{"compound": "rock-salt HfN", "space_group": "Fm-3m", "measured": "volume = 11.53 Å³/atom (diffraction)", "method": "GGA-PBE", "atomic volume [Å³/atom]": 11.7}
{"compound": "trigonal As1 Ga2 N1", "space_group": "P3m1", "method": "LDA", "atomic volume [Å³/atom]": 16.4}
{"compound": "InGaAsP", "space_group": "P-4m2", "system": "4 + 4 superlattice", "method": "GGA-PBE", "atomic volume [Å³/atom]": 25.0}
{"compound": "tetragonal Al1 Ca1 In1", "space_group": "P-4m2", "system": "2/2 superlattice", "method": "PET-OMat-S (machine-learned potential)", "atomic volume [Å³/atom]": 24.6}
{"compound": "rhombohedral ordered LiTa0.5Nb0.5O3", "space_group": "R3", "system": "1/1 superlattice", "method": "PET-OMat-S+D3(BJ) (machine-learned potential)", "atomic volume [Å³/atom]": 10.6}
{"compound": "rock-salt HfC", "space_group": "Fm-3m", "method": "GGA-PBEsol", "atomic volume [Å³/atom]": 12.2}
{"compound": "orthorhombic Nb1 Si8 Ta2 Ti1", "space_group": "C222", "system": "1/1 superlattice", "method": "r²SCAN", "atomic volume [Å³/atom]": 14.4}
{"compound": "tetragonal ordered Ti3Al0.5In0.5C", "space_group": "P4/mmm", "system": "1/1 superlattice", "method": "PET-OMAD-S (machine-learned potential)", "atomic volume [Å³/atom]": 14.5}